Simulation summary

HSE06 predicts that BaSb₂F₈ (C2/m) has a calculated minimum direct energy gap of 6.30 eV, a calculated band-gap energy (incl. SOC) of 5.68 eV and a calculated Eg^dir (with SOC) of 6.26 eV.
HSE06 predicts that the rubidium strontium osmium oxide Rb₂SrOs₂O₇ (I4/mmm) has a calculated minimum direct energy gap of 2.31 eV.
HSE06 gives Cs2LiInBi2 (Ibam) a calculated minimum direct energy gap of 0.89 eV, a calculated band-gap energy (incl. SOC) of 0.16 eV and a calculated Eg^dir (with SOC) of 0.28 eV.
HSE06 gives C₁₅H₆CuN₇S (Pmn2₁) a calculated minimum direct energy gap of 1.84 eV and a calculated band-gap energy (incl. SOC) of 1.79 eV.
HSE06 gives the strontium oxide SrO₂ (C2/c) a calculated minimum direct energy gap of 5.33 eV and a calculated band-gap energy (incl. SOC) of 5.18 eV.
HSE06 gives the lanthanum chromium oxide La₂CrO₆ (C2/c) a calculated minimum direct energy gap of 3.31 eV and a calculated band-gap energy (incl. SOC) of 3.30 eV. As measured, it has a band gap of 2.39 eV (powder, diffuse reflectance absorption edge).
HSE06 gives C16H17BrO4 (P21) a calculated minimum direct energy gap of 4.41 eV and a calculated band-gap energy (incl. SOC) of 4.41 eV.
HSE06 gives the sodium strontium uranium fluoride NaSr₂UF₈ (I4/mmm) a calculated minimum direct energy gap of 2.40 eV.